First-principles data

SnTe (P6$_{3}$/mmc, #194) was studied in LDA, where its volume equals 31.1 Å³ per atom. As measured, SnTe (Fm-3m) has a volume of 31.55 Å³/atom (diffraction).

Within r²SCAN, Zn$_{5}$SnSe$_{2}$Te$_{4}$ (P3m1, #156) is found to have a density of 5.382 g/cm³, a mean distance to the nearest neighbour of 2.603 Å, a lattice constant a of 4.217 Å, a lattice constant c of 22.31 Å and a mean distance from the Sn site to its 4 nearest neighbours of 3.088 Å.

Within evGW0+BSE, CSe2 (Pbcn) is found to have a binding energy of the lowest direct exciton of 1.945 eV and a refractive index at 589 nm with excitons of 1.965.

Within LDA, IrTaTi$_{2}$ (Ama2, #40) (remark: doubtful: it includes the strain energy of another functional's geometry) is found to have an energy of formation of -0.57 eV per atom.

InFeMnV (F-43m, #216) (on the lattice of VMnFeAl) was studied in MS-PBEl (remark: doubtful), where its theoretical band gap equals 0.00 eV.

SnPt$_{2}$Sc (Cmcm, #63) was studied in r²SCAN, where its density equals 12.37 g/cm³, its mean distance to the nearest neighbour equals 2.744 Å, its lattice constant a equals 3.452 Å, its lattice constant b equals 12.05 Å, its lattice constant c equals 7.148 Å and its mean distance from the Sn site to its 9 nearest neighbours equals 2.917 Å.

Within rVV10, C$_{6}$H$_{5}$IN$_{2}$ (P-1, #2) is found to have an energy of formation of -0.07 eV per atom.

GaAl2P3 (P3m1) (-0.8% uniaxial strain along [0001]) was studied in GFN1-xTB (tight binding), where its volume equals 21.7 Å³ per atom.

PtTaS$_{2}$Se$_{2}$ (P2/m, #10) was studied in r2SCAN+D3(BJ), where its energy of formation equals -0.65 eV per atom.

Co$_{3}$Ta$_{4}$ (P6/mmm, #191) was studied in SCAN, where its theoretical band gap equals 0.00 eV.

Within LAK, Pt$_{4}$SiGe (Pmn2$_{1}$, #31) (remark: doubtful: it includes the strain energy of another functional's geometry) is found to have an energy of formation of -0.48 eV per atom.

Within PBEsol, RuRhCo6 (Pmm2) (+2% biaxial strain in the (001) plane) is found to have a density of states within about 0.2 eV of the Fermi level of 1.165 states/eV per atom, a spin polarisation near the Fermi level of -14.96 %, a largest spin moment on one atom of 1.670 μB and a mean in-plane stress, positive in tension of 8.372 GPa.